Computed values

diamond (C) by DFT-PBEsol -> lattice constant a 3.551 Å, density 3.563 g/cm³, mean distance to the nearest neighbour 1.538 Å, shortest distance between two atoms other than H 1.538 Å; vs observed: a = 3.57 Å (cubic, 298 K), density 3.5 g/cm³ (diamond, CVD)
Ni2AuSn (Fm-3m), (110)-oriented surface, 6.5 Å film by DFT-PBEsol -> mean distance to the nearest neighbour 2.594 Å, distance between the film's outermost nuclei 4.555 Å, shortest distance between two atoms 2.550 Å
FeAl, (110) film, about 8 Å thick by DFT-PBEsol -> theoretical band gap 0.0 eV
SrHfBiSb5 (P4/mmm) by DFT (LDA) -> density of states within about 0.4 eV of the Fermi level 0.596 states/eV per atom
Ba2ScTaO6 (Amm2), neutral Cu interstitial, 30-atom cell by DFT-PBE (remark: doubtful) -> net spin moment of the cell 0.110 μB, largest spin moment on one atom 0.026 μB
WTe2 (Pmn21), sheet, 2 layers by rev-vdW-DF2 -> density of states within about 0.2 eV of the Fermi level 0.188 states/eV per atom
ordered Sb2S1.5Se1.5 (Pmn2_1), isolated sheet, 1 layer by r2SCAN+D3(BJ) -> theoretical band gap 1.3 eV; vs observed: Sb2S1.5Se1.5 (alloy, Pnma): band gap 1.33 eV (nanostructure, optical absorption)
ordered Hf0.5Ti0.5O2 (I-4m2), zirconium-for-hafnium substitution, 1 in 5 by DFT-PBEsol -> lattice constant a 3.880 Å, lattice constant c 10.05 Å, mean distance from the doped site to its 6 nearest neighbours 2.072 Å, change in volume per atom 0.342 %
Cd4S3Te (R-3m), (11-20) surface, 9.7 Å film by DFT-r2SCAN -> density of states within about 0.2 eV of the Fermi level 0.138 states/eV per atom
ordered W0.25Mo0.75 (R-3m), (0001)-oriented surface, 5.4 Å film by EAM (force field) -> surface energy 2.9 J/m2
CaZnF4 (I4_1/a), (001)-oriented surface, 11.2 Å film by HSE06@PBE -> electron affinity 3.0 eV
Cu3Ti-type Cu3Sn by DFT-r2SCAN -> volume 14 Å³/atom; vs observed: volume 14.05 Å³/atom (diffraction)